Computed values

r2SCAN+D3(BJ) run on TaReS3Te (P3m1) finished: lowest optical phonon at the zone centre (negative if imaginary) = 27.23 cm⁻¹
LDA run on Sc2TiPd3 (P2/m) finished: density of states within about 0.4 eV of the Fermi level = 0.992 states/eV per atom
r²SCAN run on Y2RuFeZn (Imm2) finished: density of states within about 0.2 eV of the Fermi level = 0.646 states/eV per atom, spin polarisation near the Fermi level = -8.47 %, largest spin moment on one atom = 2.595 μB
r2SCAN+D3(BJ)-ATM run on TaNb3Mo3Pt (Pmmm) finished: density of states within about 0.4 eV of the Fermi level = 0.671 states/eV per atom, energy of mixing from Nb4Mo3Pt and Ta4Mo3Pt in the Pmmm structure = -0.716 meV/atom
HSE06 run on CaCu2Sn2 (C2/m), with the lattice vectors of SrCu2Sn2 finished: density of states within about 0.2 eV of the Fermi level = 0.302 states/eV per atom
PET-OMat-S (machine-learned potential) run on HfWTi2Si4 (Pm) finished: volume = 15.2 Å³/atom
PBEsol run on CoGeSi (P21/m) (remark: without LO-TO splitting) finished: highest zone-center phonon = 421 cm-1
PET-MAD-S 1.6 (machine-learned potential) run on BaSnF4 (barium tetrafluorostannate) (Amm2) finished: lowest optical phonon at the zone centre (negative if imaginary) = 94.11 cm⁻¹
r²SCAN run on Si4GePd3 (R3) finished: volume = 15.3 Å³/atom
PBEsol run on CsRbHgTe (F-43m) finished: bulk modulus = 15 GPa
PBEsol run on ZrNbMo2Ge2 (P4mm) finished: volume = 16.6 Å³/atom
PBEsol run on Ga4Al2BAs7 (R3m) finished: elastic constant C44 = 39.43 GPa, Poisson's ratio (Hill average) = 0.257, Vickers hardness (empirical estimate) = 6.552 GPa, longitudinal speed of sound in a polycrystal = 5.253 km/s, transverse speed of sound in a polycrystal = 3.004 km/s, elastic Debye temperature = 357.9 K
MACE-MPA-0 (machine-learned potential) run on W2SO5 (P4mm) (remark: doubtful: it relaxed to a cell whose proportions differ from the given one's by over 8%; without LO-TO splitting) finished: highest zone-center phonon = 1001 cm-1
HSE06 run on HfWCu (P4/nmm) finished: lowest optical phonon at the zone centre (negative if imaginary) = 75.24 cm⁻¹
LDA run on GaAlSTe2 (Cc) finished: volume = 27.3 Å³/atom
AM05 run on ZrIrZnIn (F-43m), under uniaxial strain of +1% in the [110] direction finished: theoretical band gap = 0.00 eV
PBEsol run on ordered Ta0.25Nb0.75AsP (P1) finished: shear modulus (Hill average) = 101.5 GPa, Young's modulus (Hill average) = 248.9 GPa, highest zone-centre vibration of the computed cell = 373.2 cm⁻¹, energy of mixing from NbAsP and TaAsP in the C2/m structure = -0.429 meV/atom, Poisson's ratio (Hill average) = 0.226, longitudinal speed of sound in a polycrystal = 6.267 km/s
BLYP run on Sr2CaAl3 (P4/mmm) finished: density of states within about 0.2 eV of the Fermi level = 0.612 states/eV per atom
SevenNet-0 (machine-learned potential) run on Nb8V (I4/mmm) finished: volume = 17.9 Å³/atom
AFQMC run on Ca2SeF2 (Fmmm) finished: cohesive energy = 4.996 eV/atom
MACE-MPA-0 (machine-learned potential) run on Si5GeSn4 (R3m), at 4 GPa finished: lowest optical phonon at the zone centre (negative if imaginary) = 35.60 cm⁻¹
PBEsol run on MnFe2Pd3 (P4/mmm) (remark: not the ground state) finished: volume = 13.5 Å³/atom
PBEsol+DMFT run on Ni3Zn3Ga (R-3m) finished: largest lasting moment of a d shell in the paramagnet = 0.045 μB, largest instantaneous moment of a d shell = 0.907 μB, mass enhancement of the quasiparticles = 1.170
HSE03 run on alpha-titanium (P63/mmc) finished: volume = 17.2 Å³/atom [measured: volume = 17.64 Å³/atom (diffraction)]
r²SCAN run on herzenbergite (tin monosulfide), under uniaxial strain of -1% in the [001] direction finished: longest distance from S to its first shell of neighbours = 2.646 Å, mean transverse strain = 0.291 %
r²SCAN run on Cu2CoBr4 (I-42m) finished: hole mass (harmonic mean over directions) = 1.107 m_e, largest spin moment on one atom = 2.472 μB
r²SCAN run on Al4NP2Bi (Pmm2) finished: formation energy = -0.43 eV/atom
r²SCAN run on CaWF6 (P312), with the lattice vectors of SrWF6 (remark: without LO-TO splitting) finished: highest zone-center phonon = 605 cm-1
r²SCAN run on C5Si3 (Cm) finished: mean distance from the C site to its 4 nearest neighbours = 1.789 Å
r²SCAN run on TlGaAl3As5 (Imm2) finished: electron effective mass = 0.08 m_e
PET-MAD-S 1.6 (machine-learned potential) run on AlB4N5 (I-4m2), +2% uniaxial strain along [110] finished: energy relative to the unstrained cell = 4.362 meV/atom, uniaxial stress, positive in tension = 10.48 GPa
r²SCAN run on Al3GaO6 (Pc), +1% uniaxial strain along [010] finished: volume = 8.6 Å³/atom